DFT results

Task: estimate the r2SCAN+rVV10 result for Cu2CdGeTe2Se2 [Fmm2].
Answer: E_form -0.28 eV per atom

Q: What does DFT (r2SCAN) give for TbTiO3F [P21/c]?
A: The atomic volume is 11.9 Å³/atom.

Q: What does Boltzmann equation in r2SCAN give for rhombohedral lanthanum aluminate [R-3c]?
A: The wave-like tunneling fraction of the lattice thermal conductivity at room temperature from the Boltzmann transport equation with r2SCAN is 7.60 %, the κ_L anisotropy (max/min) at room temperature from the r²SCAN phonon BTE is 1.25, the worst-direction phonon thermal conductivity k_ph at room temperature (Boltzmann transport, r2SCAN) is 9.20 W/mK, the mean relative phonon linewidth at room temperature (r2SCAN) is 2.1 % and the r2SCAN direction-averaged lattice thermal conductivity κ_L at room temperature is 9.96 W/mK.
In experiments on it, the thermal conductivity is 9 W/(m K) (295 K).

Task: estimate the DFT (r2SCAN) result for HfAsTe [Immm].
Answer: total magnetic moment per atom 0.00 Bohr magnetons per atom

Q: What does DFT (r2SCAN) give for RhZn7 [Fm-3m]?
A: The hyperbolic window width ΔE is 0.00 eV, the C*_ab is 3, the CIE L* is 82, the CIE a* is -1, the CIE b* is 3 and the plasma energy (minimum over polarisation directions) is 6.62 eV.

Q: What does r2SCAN, static, by perturbation theory give for germanium difluoride (GeF2) [P212121]?
A: The largest zero-frequency second-harmonic coefficient d for co-polarized fields is 0.28 pm/V and the powder-averaged static SHG coefficient is 0.2049 pm/V.

Q: What does DFT (r2SCAN) give for skutterudite BaRu4Sb12?
A: The total magnetic moment per atom is 0.00 Bohr magnetons per atom.

Task: estimate the r2SCANh result for Bi3InO6 [Cmc21].
Answer: total magnetic moment per atom 0.00 Bohr magnetons per atom

Task: estimate the DFT (r2SCAN) result for the (111) surface of Cd6PdO8 [Fm-3m] (remark: may be polar).
Answer: E_surf 1.44 J/m2

Q: What does DFT (r2SCAN) give for sodium orthoantimonate (Na3SbO4) [P2/c]?
A: The total magnetic moment per atom is 0.00 Bohr magnetons per atom.

Q: What does DD-r2SCANH with spin-orbit coupling give for MgZn2S3 [Cmc21]?
A: The difference between the lowest direct and fundamental band gaps (E_dir − E_g) in DD-r2SCANH is 0.00 eV.

Q: What does r2SCAN+rVV10 give for a (001)-oriented AgIn3As2S2 surface [P-4m2]?
A: The ionization energy is 5.92 eV.

Q: What does AMSET (on r2SCAN's bands) give for X2 phase yttrium orthosilicate?
A: The electron mobility in the photodiode is 32.6 cm²/Vs and the μ_p in the photodiode is 2.8 cm²/Vs.

Task: estimate the DFT (r2SCAN) result for PdGeF6 [R-3].
Answer: phonon MFP at 50% of cumulative κ_L at room temperature from the Boltzmann transport equation with r2SCAN 39.3 nm and r2SCAN BTE 4ph share of heat-carrying phonon scattering at room temperature 17.4 %

Task: estimate the r2SCAN+rVV10 result for Y2GaS [Cmcm] (temperature: 300, grain: 1).
Answer: r2SCAN BTE 4ph share of heat-carrying phonon scattering at room temperature 12.5 % and phonon MFP at 50% of cumulative κ_L at room temperature from the Boltzmann transport equation with r2SCAN 48.3 nm

Task: estimate the Boltzmann equation in PET-MAD, on a structure that the potential relaxed and DFT didn't result for ordered Mg0.2Hg0.8Te [I-4m2] (temperature: 300) (remark: without scattering by electrons).
Answer: MLIP-BTE ⟨κ_lat⟩ at room temperature 1.07 W/mK, lattice contribution to the thermal conductivity at room temperature, maximum over all directions (Boltzmann transport, machine-learnt potential) 1.09 W/mK, lowest principal lattice thermal conductivity (LTC) at room temperature from a phonon BTE calculation with a machine learning potential (MLP) 1.02 W/mK, ratio of maximum to minimum directional lattice thermal conductivity at room temperature from the Boltzmann transport equation with a machine learning interatomic potential 1.07, direction-averaged LTC in the isotopically pure limit at room temperature (MLP-based phonon BTE) 1.07 W/mK and lattice thermal conductivity κ_a at room temperature (Boltzmann transport, ML potential) 1.09 W/mK